| formula | space group | functional | mean atomic volume [Å³ per atom] | lab value |
|---|---|---|---|---|
| Li2PtSn | F-43m | GGA-PBE | 16.1 | - |
| BaCdSbF | No. 129 | r²SCAN+rVV10 | 25.5 | volume = 25.53 Å³/atom (200 K, diffraction) |
| NbSiTe | P4/nmm | vdW-DF3-opt2 | 20.8 | - |
| SrLaBS₄ | No. 11 | r²SCAN | 22.1 | - |